Simulation summary

HSE06+D3 run on rhombohedral Bi2Se3 (R-3m), +1% uniaxial strain along [11-20] finished: lattice parameter c = 29.42 Å, density = 7.439 g/cm3, average distance from each atom to its closest neighbor = 2.883 Å, minimum first-shell distance around Se = 2.837 Å, maximum first-shell Se–neighbour separation r_max = 3.072 Å, mean strain normal to the load axis = -0.282 % [expt.: unstrained Bi2Se3 (hexagonal, R-3m): density 7.5 g/cm³ (298 K); unstrained Bi2Se3 (rhombohedral, R-3m): a = 4.14, c = 28.701 Å (300 K, hexagonal setting, powder XRD)]
hybrid DFT (HSE06) run on chalcopyrite copper aluminum ditelluride, +1.6% strain applied along the [100] axis finished: lattice parameter c = 11.94 Å, density = 5.165 g/cm3, average distance from each atom to its closest neighbor = 2.617 Å, minimum first-shell distance around Cu = 2.611 Å, maximum first-shell Cu–neighbour separation r_max = 2.612 Å, mean strain normal to the load axis = -0.471 % [expt.: unstrained CuAlTe2 (chalcopyrite, I-42d): a = 5.96, c = 11.77 Å (298 K), density 5.5 g/cm³]
DFT (r2SCAN) run on AlGa₆As₆Sb (R3m, #160), (11-20) biaxial strain, ε = +3% finished: lattice parameter c = 71.66 Å, density = 4.881 g/cm3, average distance from each atom to its closest neighbor = 2.499 Å, minimum first-shell distance around Ga = 2.492 Å, maximum first-shell Ga–neighbour separation r_max = 2.720 Å, strain along the (11-20) plane normal = -1.377 %
r2SCAN+D3(BJ) run on C10H12N2 (P-1) finished: lattice parameter c = 9.891 Å, density = 1.298 g/cm3, average distance from each atom to its closest neighbor = 1.128 Å [expt.: a = 5.55, b = 7.926, c = 9.992 Å (100 K, X-ray diffraction, on the paper's own axes)]
HSE06+D3 run on As₂O₃ (arsenic trioxide) (R3m, #160) (remark: doubtful: two programs disagree under rVV10) finished: lattice parameter c = 11.39 Å
DFT (r2SCAN) run on B₇N₅P₂ (R3m, #160), (11-20) biaxial strain, ε = +1.5% finished: lattice parameter c = 48.60 Å, density = 3.233 g/cm3, average distance from each atom to its closest neighbor = 1.622 Å, minimum first-shell distance around N = 1.571 Å, maximum first-shell N–neighbour separation r_max = 1.702 Å, strain along the (11-20) plane normal = -0.538 %
hybrid DFT (HSE06) run on CsHI₂ (I4/mcm, #140), -1% strain applied along the [100] axis finished: lattice parameter c = 9.962 Å, density = 3.660 g/cm3, average distance from each atom to its closest neighbor = 2.433 Å, minimum first-shell distance around I = 1.908 Å, maximum first-shell I–neighbour separation r_max = 1.908 Å, mean strain normal to the load axis = 0.359 %
DFT (r2SCAN) run on MoRh6Ga (P4/mmm), +2.4% uniaxial strain along [100] finished: lattice parameter c = 3.765 Å, density = 11.57 g/cm3, average distance from each atom to its closest neighbor = 2.680 Å, minimum first-shell distance around Rh = 2.668 Å, maximum first-shell Rh–neighbour separation r_max = 2.815 Å, mean strain normal to the load axis = -0.599 %
hybrid DFT (HSE06) run on TiInTlKCl₆ (R3, #146), (11-20) biaxial strain, ε = +1% finished: lattice parameter c = 17.66 Å, density = 3.284 g/cm3, average distance from each atom to its closest neighbor = 2.664 Å, minimum first-shell distance around K = 3.200 Å, maximum first-shell K–neighbour separation r_max = 3.305 Å, strain along the (11-20) plane normal = -1.001 %
DFT (PBEsol) run on Gd2CuO4 (I4/mmm), -1.6% uniaxial strain along [100] finished: lattice parameter c = 11.81 Å, density = 8.415 g/cm3, average distance from each atom to its closest neighbor = 2.106 Å, minimum first-shell distance around Cu = 1.898 Å, maximum first-shell Cu–neighbour separation r_max = 1.946 Å, mean strain normal to the load axis = 0.542 % [expt.: unstrained Gd2CuO4 (tetragonal, I4/mmm): a = 3.89, c = 11.85 Å]
DFT (r2SCAN) run on Ir₈Ru (I4/mmm, #139), +1.5% strain applied along the [100] axis finished: lattice parameter c = 3.824 Å, density = 21.11 g/cm3, average distance from each atom to its closest neighbor = 2.699 Å, minimum first-shell distance around Ru = 2.704 Å, maximum first-shell Ru–neighbour separation r_max = 2.745 Å, mean strain normal to the load axis = -0.338 %
r2SCAN+D3(BJ) run on 2H-TaSe2 (P63/mmc), +1.2% uniaxial strain along [1-100] finished: lattice parameter c = 12.96 Å, density = 8.370 g/cm3, average distance from each atom to its closest neighbor = 2.591 Å, minimum first-shell distance around Se = 2.591 Å, maximum first-shell Se–neighbour separation r_max = 2.603 Å, mean strain normal to the load axis = -0.248 % [expt.: unstrained TaSe2 (2H, P63/mmc): density 8.669 g/cm³; unstrained TaSe2 (P63/mmc): a = 3.43, c = 12.71 Å (powder X-ray diffraction)]
hybrid DFT (HSE06) run on Nb₆Mg₃O₁₁ (P-3m1, #164), (10-10) biaxial strain, ε = +0.75% finished: lattice parameter c = 7.496 Å, density = 5.675 g/cm3, average distance from each atom to its closest neighbor = 2.043 Å, minimum first-shell distance around Mg = 1.986 Å, maximum first-shell Mg–neighbour separation r_max = 2.093 Å, strain along the (10-10) plane normal = -0.550 % [expt.: unstrained Nb6Mg3O11 (P-3m1): a = 6.042, c = 7.468 Å (diffraction)]
DFT (PBEsol) run on Fe₂NaSb₂ (I4/mmm, #139), -0.8% strain applied along the [100] axis finished: lattice parameter c = 17.04 Å, density = 6.130 g/cm3, average distance from each atom to its closest neighbor = 2.696 Å, minimum first-shell distance around Fe = 2.452 Å, maximum first-shell Fe–neighbour separation r_max = 2.603 Å, mean strain normal to the load axis = 0.372 %
DFT (r2SCAN) run on In₄LiY₅ (P4/mmm, #123), +1.6% strain applied along the [100] axis finished: lattice parameter c = 19.11 Å, density = 5.753 g/cm3, average distance from each atom to its closest neighbor = 3.232 Å, minimum first-shell distance around In = 3.208 Å, maximum first-shell In–neighbour separation r_max = 3.902 Å, mean strain normal to the load axis = -0.641 %
DFT (r2SCAN) run on Ga₁₀NiLa₂ (I4/mmm, #139), (100) biaxial strain, ε = +2% finished: lattice parameter c = 26.60 Å, density = 6.850 g/cm3, average distance from each atom to its closest neighbor = 2.620 Å, minimum first-shell distance around Ni = 2.487 Å, maximum first-shell Ni–neighbour separation r_max = 2.548 Å, strain along the (100) plane normal = -1.877 % [expt.: unstrained Ga10NiLa2 (Ce2NiGa10 type, I4/mmm): a = 4.292, c = 26.41 Å]